First-principles data

Task: estimate the HSE06 result for tetragonal Ba2HFI2 (space group No. 115) (under uniaxial strain of +1.6% in the [110] direction).
Answer: theoretical band gap 4.48 eV

Task: estimate the PET-OMAD-S (machine-learned potential) result for rhombohedral Mg2HgZn2Te5 (space group No. 160).
Answer: lowest optical phonon at the zone centre (negative if imaginary) 15.56 cm⁻¹

Task: estimate the r2SCAN result for monoclinic Sn5GeSi3C (space group No. 8) (-1.5% biaxial strain parallel to (001)).
Answer: volume 24.5 Å³/atom

Q: What does r2SCAN+D4 give for rhombohedral Ba6MgZnO8 (space group No. 155)?
A: The mean electronic relative permittivity is 3.921, the long-wavelength refractive index (mean over directions) is 1.980 and the birefringence (extraordinary less ordinary index) is 0.011.

Q: What does PBEsol give for monoclinic Pb2Zn2Se3Te (space group No. 6)?
A: The formation energy is -0.46 eV/atom.

Task: estimate the r2SCAN result for triclinic Li2AlGaS3Se (space group No. 1).
Answer: volume 20.7 Å³/atom

Q: What does PBE0 give for spinel cadmium indium oxide (+1% strain along [001], no Poisson relaxation)?
A: The theoretical band gap is 3.18 eV.

Q: What does r2SCAN give for rhombohedral CdGa2Se2 (space group No. 166)?
A: The lowest optical phonon at the zone centre (negative if imaginary) is 11.45 cm⁻¹.

Q: What does r2SCAN+D3(BJ) give for tetradymite-type Bi2Se2Te (-1.5% biaxial strain parallel to (0001))?
A: The lattice constant a is 4.169 Å, the lattice constant c is 30.31 Å, the density is 7.680 g/cm³, the mean distance to the nearest neighbour is 2.928 Å, the shortest distance from Bi to its first shell of neighbours is 2.855 Å and the longest distance from Bi to its first shell of neighbours is 3.221 Å.
As measured, unstrained Bi2Se2Te (skippenite, R-3m) has a density of 7.94 g/cm³ (calculated from X-ray cell). As measured, unstrained Bi2Se2Te (tetradymite-type, R-3m) has a = 4.183, c = 29.137 Å.

Q: What does SCAN give for ZrCuAl2 (space group P4/mmm)?
A: The density of states within about 0.2 eV of the Fermi level is 0.380 states/eV per atom and the mean Fermi velocity is 5.699 10⁵ m/s.

Q: What does r2SCAN+D3(BJ) give for Ag2AuAsSe4 (space group I-4)?
A: The density of states within about 0.2 eV of the Fermi level is 0.067 states/eV per atom.

Task: estimate the r2SCAN result for tetragonal In3GaN4 (space group No. 115).
Answer: formation energy -0.19 eV/atom

Q: What does r2SCAN give for tetragonal In4As2PSb (space group No. 82) (+1% biaxial strain parallel to (001)) (remark: without LO-TO splitting)?
A: The highest zone-center phonon is 291 cm-1.

Task: estimate the r2SCAN result for TiCo2Ga (space group Fm-3m) (+1.5% biaxial strain in the (001) plane).
Answer: density of states within about 0.2 eV of the Fermi level 0.359 states/eV per atom, mean Fermi velocity 3.876 10⁵ m/s, spin polarisation near the Fermi level 74.71 %, largest spin moment on one atom 0.827 μB, energy relative to the unstrained cell 4.955 meV/atom and mean in-plane stress, positive in tension 4.206 GPa

Q: What does LDA give for Ge7C (space group Amm2) (+0.8% biaxial strain in the (001) plane)?
A: The theoretical band gap is 0.00 eV.

Task: estimate the HSE06 result for trigonal Ga2Al2N3P (space group No. 156) (-0.8% biaxial strain parallel to (0001)).
Answer: density of states within about 0.2 eV of the Fermi level 0.028 states/eV per atom, energy relative to the unstrained cell 1.727 meV/atom and mean in-plane stress, positive in tension -2.672 GPa

Task: estimate the r2SCAN result for cubic CaZn2 (space group No. 227).
Answer: theoretical band gap 0.00 eV

Q: What does r2SCAN+rVV10 give for tetragonal Nb3CoMo4 (space group No. 123)?
A: The volume is 15.8 Å³/atom.

Q: What does r2SCAN give for triclinic GePb2Si2C4Sn (space group No. 1)?
A: The theoretical band gap is 0.70 eV.

Task: estimate the vdW-DF3-opt2 result for WC-type niobium mononitride (space group No. 187).
Answer: volume 10.8 Å³/atom
Experiment gives NbN (P-6m2) a volume of 10.44 Å³/atom (diffraction).

Task: estimate the PBEsol result for La3LuO6 (space group P3m1).
Answer: volume 15.1 Å³/atom

Q: What does optB88-vdW give for tetragonal AgSc2AsSe2 (space group No. 119)?
A: The hole mass (harmonic mean over directions) is 0.947 m_e.

Q: What does SevenNet-l3i5+D3(BJ) (machine-learned potential) give for tetragonal BaCa3Te4 (space group No. 123)?
A: The elastic constant C44 is 11.81 GPa, the Poisson's ratio (Hill average) is 0.293, the longitudinal speed of sound in a polycrystal is 3.604 km/s, the transverse speed of sound in a polycrystal is 1.950 km/s and the elastic Debye temperature is 198.8 K.

Task: estimate the PBEsol result for tetragonal TiVPd8 (space group No. 83).
Answer: magnetic moment 0.02 μB/atom

Task: estimate the PBEsol result for orthorhombic ZrWCoSi2 (space group No. 22).
Answer: density of states within about 0.4 eV of the Fermi level 0.867 states/eV per atom, spin polarisation near the Fermi level -19.51 % and largest spin moment on one atom 0.868 μB

Task: estimate the HSE06 result for trigonal MoPt2Au2 (space group No. 164).
Answer: volume 16.1 Å³/atom

Task: estimate the r2SCAN+D3(BJ)+SOC result for trigonal Na3H2F (space group No. 164).
Answer: theoretical band gap 4.30 eV

Task: estimate the PBEsol result for trigonal CaZnBiH (space group No. 156).
Answer: highest zone-centre vibration of the computed cell 1349 cm⁻¹

Task: estimate the SCAN+rVV10 result for cubic Ba2IrZnO6 (space group No. 225) (-2% biaxial strain parallel to (001)) (remark: not the ground state).
Answer: magnetic moment 0.00 μB/atom

Q: What does HSE06 give for AsAlNP (space group P2221) (remark: doubtful: it includes the strain energy of another functional's geometry)?
A: The formation energy is -0.03 eV/atom.

Q: What does rVV10 give for trigonal thallium gallium ditelluride (space group No. 156) (remark: without LO-TO splitting)?
A: The highest zone-center phonon is 205 cm-1.

Task: estimate the vdW-DF2 result for rhombohedral Ca2HgI4 (space group No. 166) (remark: without LO-TO splitting).
Answer: highest zone-center phonon 210 cm-1